First-principles data

* RbLiHgF6 (space group P312, no. 149): vdW-DF-C09 DOS within ~0.2 eV of E_F 1.116 states/eV per atom, G_H 7.35 GPa, VRH Young's modulus 20.32 GPa, C11 40.14 GPa, C12 28.73 GPa, C13 22.65 GPa
* Y2ZnAl (space group P4/mmm, no. 123): DFT-r2SCAN ab-plane electron-phonon resistivity at 300 K 32.51 μΩ cm, c-axis ρ_e-ph at 300 K 35.95 μΩ cm, electron-phonon interaction constant lambda 0.320, electron mean free path at 300 K 6.511 nm
* ZrV3C4 (space group Pmm2, no. 25): DFT-r2SCAN atomic volume 12.4 Å3/atom
* fluorite CdF2 (space group Fm-3m, no. 225): DFT-r2SCAN (remark: without LO-TO splitting) highest Γ-point phonon frequency 314 1/cm [experimental value: highest zone-centre phonon = 315 cm⁻¹ (300 K, Raman scattering)]